crystal; space group; system; functional; remark; result; expt.
InAlPSb; #47; -; WC; -; density of states within about 0.2 eV of the Fermi energy 0.502 states/eV per atom; -
H5PCl2; #44; -; PBEsol+D3; -; frequency of the lowest Γ-point optical mode (negative values denote imaginary frequencies) -26.81 cm^-1; -
CsZnAlP2; #12; -; PET-MAD-S 1.6 (machine-learned potential); -; E_form -0.6 eV/atom; -
CsRbK2Cl4; #10; -; GGA-PBEsol; -; E_form -2.0 eV/atom; -
C20H14F4O4; #2; -; rVV10; without LO-TO splitting; top zone-centre optical mode 3162 cm^-1; -
IrAg7; #225; -; mBEEF; -; E_form 0.2 eV/atom; -
KMgBiI6; #149; +0.5% biaxial strain in the (0001) plane; GGA-PBEsol; doubtful; harmonic mean of the directional hole effective masses 2.214 mₑ; -
Pb2SnTi3O9; #123; -; HSE06 hybrid DFT; -; calculated VBM–CBM gap 2.3 eV; -
M'-type lutetium tantalate; -; -; GAM; doubtful: it relaxed to a cell whose proportions differ from the given one's by over 8%; atomic volume 13 Å^3/atom; volume 11.92 Å³/atom (diffraction)
YPd5S; #123; -; GGA-PBEsol; -; E_form -0.6 eV/atom; -
InAl3P4; #38; -1% biaxial strain in the (100) plane; GW (G₀W₀@LDA); -; calculated VBM–CBM gap 2.2 eV; -
Hg2Cd4S3Se3; P3m1; -0.8% biaxial strain in the (0001) plane; GGA-PBEsol; -; "strain energy per atom 1.123 meV per atom; average in-plane stress (σ_xx + σ_yy)/2 (tensile > 0) -0.736 GPa"; -
Al6N5As; #146; -; AM05; -; effective mass of electrons 0.24 mₑ; -
TiVPtS6; Cm; -3% biaxial strain in the (010) plane; r2SCAN+D3(BJ); -; "largest local magnetic moment (spin contribution) 1.175 μB; strain energy per atom 12.20 meV per atom; average in-plane stress (σ_xx + σ_yy)/2 (tensile > 0) -3.593 GPa"; -
C6H12N2PdS4; P-1; -1% biaxial strain in the (100) plane; r2SCAN+rVV10; doubtful; effective mass of electrons 5.40 mₑ; -
GeGaPSe; #156; -; LDA (VWN); -; calculated VBM–CBM gap 0.3 eV; -
CuSn2Te3; Immm; +3.6% uniaxial strain along [100]; r2SCAN meta-GGA; -; "cell length a 4.377 Å; unit-cell edge length b 6.118 Å; unit-cell parameter c 12.56 Å; crystallographic density D_x 6.749 g/cm^3; mean nearest-neighbour distance 2.968 Å; smallest first-neighbour distance of tin 3.077 Å"; -
Sr3TeS6; #12; -; HSE06 hybrid DFT; -; calculated VBM–CBM gap 0.9 eV; -
C4H8N2O2Se; #2; +0.5% biaxial strain in the (010) plane; rVV10; -; atomic volume 10 Å^3/atom; -
ReSn3S6Se2; #6; -; rev-vdW-DF2; -; atomic volume 23 Å^3/atom; -
Ge3Bi6SbAs2; C2/m; on the lattice of Sn3Bi6SbAs2; r2SCAN meta-GGA; -; density of states within about 0.4 eV of the Fermi energy 0.554 states/eV per atom; -
AuAlS2; #84; -; HSE06 hybrid DFT; -; atomic volume 30 Å^3/atom; -
bismuth monotelluride; #123; -; r2SCAN+D3(BJ); doubtful: it includes the strain energy of another functional's geometry; energy difference ΔE vs. the rock salt (B1) structure 5.01 meV per atom; -
ZrSnPt2Se8; #1; -2% biaxial strain in the (001) plane; GW (G₀W₀@r2SCAN); -; calculated smallest valence-to-conduction band gap at the same k-point 1.249 eV; -